compound; symmetry; case; method; remark; result; measured
rhombohedral lanthanum orthoferrite; #167; -; GGA-PBEsol; -; "density of states within about 0.2 eV of the Fermi level 0.535 states/eV per atom; spin polarisation near the Fermi level -62.49 %; largest spin moment on one atom 2.402 μB"; LaFeO3 (orthorhombic perovskite, Pnma): ordered moment 4.6 μB (for Fe)
C4H8N10O8; #2; under 4.5 GPa pressure; LDA; -; volume 7.7 Å³ per atom; C4H8N10O8 (P-1) at ambient pressure: volume 9.79 Å³/atom (296 K, diffraction)
SnAu2GeP4; #121; -; r²SCAN; -; theoretical band gap 0.00 eV; -
C6H8O4; #1; under 4 GPa pressure; HSE06+D3(BJ); doubtful; mean electron effective mass 2.23 electron masses; -
RbAgSiCl6; P312; -; GGA-PBEsol; -; median energy of the optical transitions 8.983 eV; -
ordered Mg0.25Zn0.75Te; #156; -; GGA-PBEsol; -; hole mass (harmonic mean over directions) 0.247 m_e; -
PbZn4S3Se2; #44; -; r²SCAN; -; volume 23.4 Å³ per atom; -
Cu2HgSiS2TeSe; P1; -; GGA-PBEsol; -; formation energy -0.29 eV per atom; -
LaCo2Zn2; #139; using the LaPt2Zn2 cell parameters; r²SCAN; -; "density of states within about 0.2 eV of the Fermi level 0.848 states/eV per atom; spin polarisation near the Fermi level -42.79 %; elastic constant C11 -61.49 GPa; elastic constant C12 145.6 GPa; elastic constant C13 25.45 GPa; elastic constant C33 60.58 GPa"; -
Ta2W3; #139; -; mBEEF; -; formation energy -0.12 eV per atom; -
Lu3NiGa2Al3; #189; using the Sc3NiGa2Al3 cell parameters; r²SCAN; -; "mean distance to the nearest neighbour 2.615 Å; mean distance from the Lu site to its 15 nearest neighbours 3.105 Å"; -
B2NSb; R3m; -; r²SCAN; -; density of states within about 0.2 eV of the Fermi level 0.129 states/eV per atom; -
LaAlS3; #167; -; MACE-MPA-0+D3(BJ) (machine-learned potential); doubtful: the cell is unstable against strain in DFT; "elastic constant C44 32.94 GPa; Poisson's ratio (Hill average) 0.352; longitudinal speed of sound in a polycrystal 5.772 km/s; transverse speed of sound in a polycrystal 2.760 km/s; elastic Debye temperature 341.0 K"; -
Zr2V4Mo2Si3Ge; #5; -; PET-OMAD-S (machine-learned potential); without LO-TO splitting; highest zone-center phonon frequency 432 cm⁻¹; -
Ba2LuRuO6; #123; -; vdW-DF2; doubtful: it includes the strain energy of another functional's geometry; formation energy -2.70 eV per atom; -
AlB2-type BaGa2; P6/mmm; -; GGA-PBEsol; doubtful; mean Fermi velocity 2.971 10⁵ m/s; -
SrCu2O3; #65; uniaxially strained by +1.5% along [001]; r²SCAN; -; "lattice constant a 3.929 Å; lattice constant b 11.48 Å; lattice constant c 3.568 Å; density 5.419 g/cm³; mean distance to the nearest neighbour 2.021 Å; shortest distance from Cu to its first shell of neighbours 1.896 Å"; SrCu2O3 (Cmmm): a = 3.93 Å (290 K, powder X-ray diffraction, on the paper's own axes)
ZnHfO3; #148; -; r²SCAN; doubtful; hole mass (harmonic mean over directions) 1.621 m_e; -
LaInAl2O6; #155; -; r²SCAN; -; formation energy -3.06 eV per atom; -
Mo4Ru3Al; #47; -; MACE-MPA-0 (machine-learned potential); -; volume 15.0 Å³ per atom; -
SrAg3Ga2; P6/mmm; -; r²SCAN; -; formation energy -0.24 eV per atom; -
Y2Au2ZnHg2; P-1; P-1 order with 25% unlike pairs; HSE; doubtful: a label or description may not fit the structure that was computed; density of states within about 0.4 eV of the Fermi level 0.402 states/eV per atom; -
Nb2TaSiGe5; #5; biaxially strained by +1.2% in the (001) plane; HSE03+SOC; -; density of states within about 0.2 eV of the Fermi level 0.329 states/eV per atom; -
Zr2IrCo; #166; -; MACE-MPA-0 (machine-learned potential); -; volume 17.5 Å³ per atom; -